Simulation summary

Task: estimate the GGA-PBEsol result for rock-salt CaO (Fm3̄m) ((001) plane strained biaxially by +3.6%, remaining dimensions unchanged).
Answer: theoretical smallest direct gap 3.921 eV
As measured, unstrained CaO (Fm-3m) has a smallest direct gap of 7.08 eV (assigned to Γ though others put the least direct gap at X, at an unstated temperature).